Calculated properties

With DFT-LDA, we obtain for SnI2 (tin diiodide) in P3m1 (+3.38% shear strain between [0001] and [1-100]) (remark: without LO-TO splitting) a highest zone-center phonon of 160 cm⁻¹.

With r²SCAN, we obtain for CdMnS2 in Pmm2 (remark: not the ground state; without LO-TO splitting) a highest zone-center phonon of 314 cm⁻¹.

With MACE-MPA-0 (machine-learned potential), we obtain for GaAgPtPd in I4/mmm (-2% biaxial strain in the (001) plane) (remark: without LO-TO splitting) a highest zone-center phonon of 195 cm⁻¹.

As measured, ZnTe (zinc blende, F-43m) has a highest zone-centre phonon of 177 cm⁻¹ (single crystal, 300 K, off-resonance Raman). With DFT-LDA, we obtain for ZnTe (zinc telluride) in P6422 (remark: without LO-TO splitting) a highest zone-center phonon of 207 cm⁻¹.

With r²SCAN+D4, we obtain for AuLa2LiO2Se2 in P-4m2 (remark: without LO-TO splitting) a highest zone-center phonon of 443 cm⁻¹.

With PBE0, we obtain for K2NiF4-type C2S in I4/mmm (+2% biaxial strain in the (100) plane, other dimensions held) (remark: without LO-TO splitting) a highest zone-center phonon of 729 cm⁻¹.

With r²SCAN, we obtain for Pb3ZrSr4O12 in P-1 (-0.8% biaxial strain in the (010) plane) (remark: without LO-TO splitting) a highest zone-center phonon of 697 cm⁻¹.

Calculations on V3IrGeSi3 in R3 with GGA-PBEsol (remark: without LO-TO splitting) yield a highest zone-center phonon of 441 cm⁻¹.